{"formula": "rhombohedral perovskite lanthanum cobaltite", "xc": "r2SCAN meta-GGA", "volume [Å³ per atom]": 11.0, "lab value": "LaCoO3 (Pm-3m): volume = 11.15 Å³/atom (diffraction)"}
{"formula": "Hf6MoCu", "sg": "Pmmm", "xc": "BEEF-vdW", "volume [Å³ per atom]": 20.1}
{"formula": "NiAu3InBi", "sg": "P3m1", "xc": "PET-OMat-S (machine-learned potential)", "lowest Γ-point phonon frequency excluding acoustic modes (imaginary reported as negative) [cm⁻¹]": 38.64}
{"formula": "Zr2MoGe2Si4", "sg": "C222", "xc": "r2SCAN meta-GGA", "volume [Å³ per atom]": 15.9}
{"formula": "H4Hg2As2BrCl", "sg": "Pmm2", "xc": "DD-r²SCANH", "calculated smallest valence-to-conduction band gap at the same k-point [eV]": 3.519}
{"formula": "Al6GaP4As3", "sg": "R3m", "xc": "PET-OMAD-S (machine-learned potential)", "lowest Γ-point phonon frequency excluding acoustic modes (imaginary reported as negative) [cm⁻¹]": 41.25}
{"formula": "Mo2RhNi8", "sg": "C2/m", "xc": "MACE-MPA-0 (machine-learned potential)", "formation enthalpy [eV per atom]": -0.07}
{"formula": "Pb2SeTe", "sg": "Imma", "xc": "GW (G₀W₀@r²SCAN)", "calculated E_gap [eV]": 0.50, "lab value": "PbSe0.5Te0.5 (alloy, Fm-3m): band gap = 0.3 eV (300 K, optical gap)"}
{"formula": "Ag2CuPO4", "sg": "P1", "case": "+0.8% axial strain in the [001] direction", "xc": "ωB97X", "calculated smallest valence-to-conduction band gap at the same k-point [eV]": 7.215}
{"formula": "ordered Mo0.5W0.5Cr5", "sg": "P-1", "xc": "HISS", "calculated E_gap [eV]": 0.00}
{"formula": "Hf3S5Te", "sg": "P3m1", "xc": "rev-vdW-DF2", "formation enthalpy [eV per atom]": -1.57}
{"formula": "HfPdCdAl", "sg": "F-43m", "xc": "DFT (PBEsol)", "bulk modulus B [GPa]": 136}
{"formula": "carbonyl sulfide", "sg": "R3m", "case": "+1% (10-10) biaxial strain", "xc": "TASK", "remark": "doubtful", "directional harmonic mean hole mass ⟨1/mh*⟩⁻¹ [m₀]": 5.126}
{"formula": "BaCoC2O6", "sg": "R-3m", "case": "AFM stacking of FM (10-10) layers", "xc": "r²SCAN+rVV10", "remark": "doubtful: it includes the strain energy of another functional's geometry", "energy relative to the ferromagnetically initialized state [meV per Co atom]": -374.6}
{"formula": "Zr2Sn2S5Se3", "sg": "P3m1", "xc": "TPSSh", "calculated smallest valence-to-conduction band gap at the same k-point [eV]": 1.891}
{"formula": "Ga2Al3N5", "sg": "Imm2", "xc": "r2SCAN meta-GGA", "remark": "doubtful", "directional harmonic mean hole mass ⟨1/mh*⟩⁻¹ [m₀]": 0.878}
{"formula": "TaNiCo4", "sg": "F-43m", "case": "using the TaIrCo4 cell parameters", "xc": "optB88-vdW", "calculated E_gap [eV]": 0.00}
{"formula": "ordered HgTe0.5S0.5", "sg": "P4/mmm", "xc": "DFT-LDA", "volume [Å³ per atom]": 23.6}
{"formula": "Cs2MgI4", "sg": "P2_1/m", "xc": "PET-MAD-S 1.6+D3(BJ) (machine-learned potential)", "formation enthalpy [eV per atom]": -1.80}
{"formula": "MnVSe3", "sg": "P2_1/m", "xc": "r²SCAN+rVV10", "magnetic moment per atom [μ_B/atom]": 0.00}
{"formula": "Hf4Se2TeS5", "sg": "Cm", "xc": "DFT-LDA", "volume [Å³ per atom]": 22.7}
{"formula": "Y5SeP4", "sg": "R-3m", "xc": "PET-MAD-S 1.6 (machine-learned potential)", "polycrystalline shear modulus in the Voigt-Reuss-Hill approximation [GPa]": 50.99, "Young's modulus E in the Hill approximation [GPa]": 124.6, "second-order elastic constant C11 [GPa]": 141.3, "second-order elastic constant C12 [GPa]": 34.45, "second-order elastic constant C13 [GPa]": 49.47, "second-order elastic constant C33 [GPa]": 121.6}
{"formula": "InAl3NAs3", "sg": "P3m1", "xc": "r2SCAN meta-GGA", "volume [Å³ per atom]": 20.9}
{"formula": "MgAl2HfO6", "sg": "P-3m1", "xc": "r²SCAN+D3(BJ)", "calculated smallest valence-to-conduction band gap at the same k-point [eV]": 2.575}
{"formula": "anti-K2NiF4-type Ca4Bi2O", "case": "+0.5% axial strain in the [100] direction", "xc": "WC", "directional harmonic mean hole mass ⟨1/mh*⟩⁻¹ [m₀]": 0.175, "ΔE vs. the undeformed cell [meV atom⁻¹]": 0.187, "uniaxial stress σ (positive in tension) [GPa]": 0.454}
{"formula": "Cu3AsS2Se2", "sg": "Fmm2", "case": "+1.6% biaxial strain in the (100) plane", "xc": "DFT-LDA", "near-Fermi-level density of states (DOS, window half-width ≈ 0.2 eV) [states/eV per atom]": 0.305}
{"formula": "α-Mg2V2O7", "sg": "P21/c", "xc": "r²SCANh", "volume [Å³ per atom]": 11.6, "lab value": "volume = 11.74 Å³/atom (diffraction)"}
{"formula": "pyrite-type MnTe2", "sg": "Pa-3", "xc": "LDA (VWN)", "near-Fermi-level density of states (DOS, window half-width ≈ 0.4 eV) [states/eV per atom]": 0.866, "maximum local spin moment [μ_B]": 4.026, "lab value": "ordered moment = 4.28 μB (for Mn, 4 K, neutron diffraction)"}
{"formula": "manganese distannide", "sg": "P4/mmm", "xc": "PBEsol+SOC", "remark": "not the ground state", "magnetic moment per atom [μ_B/atom]": 1.00}
{"formula": "MgZnGeSiAs4", "sg": "I-4", "case": "-1.2% uniaxial strain along [110]", "xc": "PBEsol+D3(BJ)", "calculated E_gap [eV]": 0.96}
{"formula": "TaCu3", "sg": "Pmmn", "xc": "DFT-LDA", "remark": "doubtful: it includes the strain energy of another functional's geometry", "formation enthalpy [eV per atom]": 0.09}
{"formula": "zeta′-Au5Sn", "xc": "r2SCAN meta-GGA", "volume [Å³ per atom]": 18.4, "lab value": "volume = 17.88 Å³/atom (diffraction)"}